Simulation summary

When WO3 (P21/c) is measured, the bulk modulus is 27 GPa. We ran DFT-r2SCAN on WO₃ [P2/c] and found that its bulk modulus B is 69 GPa. As measured, PtAs2 (Pa-3) has a bulk modulus of 224 GPa (cubic pyrite, powder, synchrotron X-ray diffraction in diamond anvil cell). When PtAs₂ [Pa-3] is calculated with DFT-PBEsol, the bulk modulus B is 156 GPa. When Zr₁₆TlPbC₈Te₆ [Amm2] is calculated with DFT-r2SCAN, the bulk modulus B is 135 GPa. When CaFeTeO₆ [P312] is calculated with r²SCAN+U, the bulk modulus B is 106 GPa.